First-principles data

| Crystal | Space group | Theory | Remark | Mean atomic volume [Å^3/atom] | observed |
|---|---|---|---|---|---|
| Cu₇Au | P6̄m2 | EAM (force field) | - | 12.4 | - |
| TiNi₄ | I4/m | r²SCAN | - | 11.3 | - |
| BaAuSn | Imm2 | PET-OMat-S (machine-learned potential) | - | 30.2 | - |
| SnHg₃S₄ | I4̄2m | r²SCAN | - | 27.8 | - |
| TaCu₅ | P4/mmm | ADP (force field) | - | 12.9 | - |
| RbCdInI4Br2 | C2 | MACE-MPA-0+D3(BJ) (machine-learned potential) | - | 40.5 | - |
| W₂Au₁₀ZnPd₃ | Amm2 | GGA-PBEsol | - | 16.1 | - |
| CaBi2O4 | Fdd2 | MACE-MPA-0 (machine-learned potential) | - | 16.9 | - |
| Fe₂Pt₃Cu | P4/mmm | GGA-PBEsol | - | 13.3 | - |
| CdHgZn3Se5 | Imm2 | GGA-PBEsol | - | 24.7 | - |
| Mn₂Fe₄CoNi₄Pd | Pmm2 | PET-OMat-S (machine-learned potential) | - | 11.4 | - |
| Na₂LiBa₃SbBi₂ | Amm2 | WC | - | 34.5 | - |
| Mn₄OsSi | P2/m | SevenNet-0 (machine-learned potential) | - | 11.8 | - |
| delafossite copper scandium oxide | R3̄m | HSE06 | - | 12.8 | volume 12.75 Å³/atom (diffraction) |
| Sc₄FeAl₃ | P4/mmm | GGA-PBEsol | - | 17.7 | - |
| Li₃NdBi₂ | P3̄m1 | GGA-PBEsol | - | 23.0 | volume 23.26 Å³/atom (200 K, diffraction) |
| Mg₃AlSc₂Cd₂ | Immm | r²SCAN-L | - | 20.6 | - |
| YWN₃ | C2/c | r²SCAN | - | 15.2 | - |
| ordered AlP₀.₄As₀.₆ | C2 | GGA-PBEsol | - | 21.8 | - |
| Pd₂CoNiSb₈ | P1̄ | MACE-MPA-0 (machine-learned potential) | - | 21.9 | - |
| Sc₂ZrNiAu₂Al₃ | Amm2 | PET-OMat-S (machine-learned potential) | - | 17.8 | - |
| CaIrAl₆ | P4/mmm | r²SCAN | - | 19.2 | - |
| V₃Mn₂Fe | P4/mmm | PET-OMat-S (machine-learned potential) | - | 11.8 | - |
| Cu₆AlAg | Cmmm | EAM (force field) | doubtful: it relaxed to a cell whose proportions differ from the given one's by over 8% | 13.4 | - |
| Zr₅TaRu₈Al₂ | P2/m | HSE06 | - | 16.0 | - |
| CoAuSn4 | P4/mmm | MACE-MPA-0 (machine-learned potential) | - | 23.0 | - |
| CaAuInGa | Cmc21 | PET-OMat-S (machine-learned potential) | - | 22.4 | - |
| Nb₂Ru₃In | P4/mmm | PET-OMAD-S (machine-learned potential) | - | 15.7 | - |
| Pd₆BBi₂ | Fm3̄m | GGA-PBEsol | - | 16.1 | - |
| silver(I) nitrate | P2₁2₁2 | SCAN+rVV10 | doubtful: it relaxed to a cell whose proportions differ from the given one's by over 8% | 12.6 | AgNO3 (Pbca): volume 12.97 Å³/atom (diffraction) |
| CuSnF₆ | P1̄ | r²SCAN | - | 13.0 | volume 13.44 Å³/atom (diffraction) |
| HfTiS2Se2 | P2/m | rev-vdW-DF2 | - | 21.8 | - |